Simulation summary

According to MACE-MPA-0 (machine-learned potential), La₂SnSe₅ (space group Pbam) has an E_f of -1.44 eV/atom.

According to PBEsol+D3(BJ), SrCaSi (space group F-43m) (remark: doubtful: it includes the strain energy of another functional's geometry) has an E_f of -0.40 eV/atom.

At the rSCAN level, BeSiAs₂ (space group Pmn2₁) shows an E_f of -0.24 eV/atom.

At the r2SCAN+rVV10 level, Ni3Sn2Sb (space group Cmcm) shows an E_f of -0.27 eV/atom.

According to r2SCAN+D3(BJ), HfTiSe₃Te (space group Pm) has an E_f of -1.28 eV/atom.

According to DFT (LDA), Ag2BrCl3 (space group Pm) (remark: doubtful: it includes the strain energy of another functional's geometry) has an E_f of -0.50 eV/atom.

According to DFT (r2SCAN), Pt2Ni3Cu2Al7 (space group Amm2) (remark: doubtful: it includes the strain energy of another functional's geometry) has an E_f of -0.66 eV/atom.

According to optB88-vdW, NbTi₂Te₆ (space group C2/m) (remark: doubtful: it includes the strain energy of another functional's geometry) has an E_f of -0.68 eV/atom.

At the vdW-DF3-opt2 level, BeZnSn₂As₄ (space group I4̄) (remark: doubtful: it includes the strain energy of another functional's geometry) shows an E_f of -0.16 eV/atom.

According to WC, CoPdNi₂ (space group R3m) (remark: doubtful: it includes the strain energy of another functional's geometry) has an E_f of 0.06 eV/atom.

At the DFT (PBEsol) level, InGa₂AlP₄ (space group P3m1) shows an E_f of -0.37 eV/atom.

At the DFT (PBEsol) level, Ge₃Te₄ (space group C2/m) shows an E_f of -0.04 eV/atom.

According to DFT (r2SCAN), Hf₆Zn₄InPb (space group I4/mmm) has an E_f of -0.15 eV/atom.

At the PET-MAD-S 1.6 (machine-learned potential) level, Ti₂Mo₅ (space group R3̄m) shows an E_f of -0.17 eV/atom.

According to hybrid DFT (HSE06), γ-Ba₄Ta₂O₉ (space group P6₃/m) (remark: doubtful: it includes the strain energy of another functional's geometry) has an E_f of -3.10 eV/atom.

According to DFT (LDA), RbSc₅Te₂Se₆ (space group Cm) (remark: doubtful: it includes the strain energy of another functional's geometry) has an E_f of -1.65 eV/atom.

According to DFT (PBEsol), Zr₃Au₂In (space group P4/mmm) has an E_f of -0.50 eV/atom.

According to SOGGA, YbPt3 (space group Pm-3m) (remark: doubtful: it includes the strain energy of another functional's geometry) has an E_f of -0.77 eV/atom.

At the DFT (PBEsol) level, MoMnFeAl (space group F4̄3m) shows an E_f of -0.23 eV/atom.

According to LAK, Pb₇Ga₂ (space group P3̄1m) has an E_f of 0.09 eV/atom.

At the vdW-DF-cx level, a sheet of InGaS₂ (space group P6₃mc) (1-layer slab) (remark: doubtful: it includes the strain energy of another functional's geometry) shows an E_f of -0.61 eV/atom.

According to r2SCAN+D3(BJ), TaWMoSe₆ (space group Cm) has an E_f of -0.76 eV/atom.

At the rev-vdW-DF2 level, HfCuGe₂ (space group P4/nmm) (remark: doubtful: it includes the strain energy of another functional's geometry) shows an E_f of -0.38 eV/atom.

When CoAl3 (phase not stated) is measured, the formation enthalpy is -36.4 kcal/mol (298 K). According to SevenNet-l3i5 (machine-learned potential), CoAl₃ (space group P3̄m1) has an E_f of -0.19 eV/atom.

At the DFT (r2SCAN) level, Ca2MgHg3O6 (space group C2/m) shows an E_f of -1.83 eV/atom.

At the DFT (r2SCAN) level, Ga8Al4AsPSb10 (space group Cm) shows an E_f of -0.25 eV/atom.

Measurements on Ag3AuSe2 (I4132) find a formation enthalpy of -77 kJ/mol (at 298 K, by galvanic cell measurements). At the hybrid DFT (HSE06) level, Ag3AuSe2 (space group I4132) (remark: doubtful: it includes the strain energy of another functional's geometry) shows an E_f of -0.17 eV/atom.

According to DFT (r2SCAN), SrMgAl₂Si₂ (space group P3̄m1) has an E_f of -0.22 eV/atom.

At the hybrid DFT (HSE06) level, K₂HOBr (space group P2₁/m) shows an E_f of -1.58 eV/atom.

At the hybrid DFT (HSE06) level, Cd₃Hg₂Se₂S₃ (space group Imm2) shows an E_f of -0.54 eV/atom.

At the MACE-MPA-0 (machine-learned potential) level, KScTeS (space group C2/m) shows an E_f of -1.47 eV/atom.

According to DFT (LDA), NbCr (space group Pm3̄m) (remark: doubtful: it includes the strain energy of another functional's geometry) has an E_f of 0.09 eV/atom.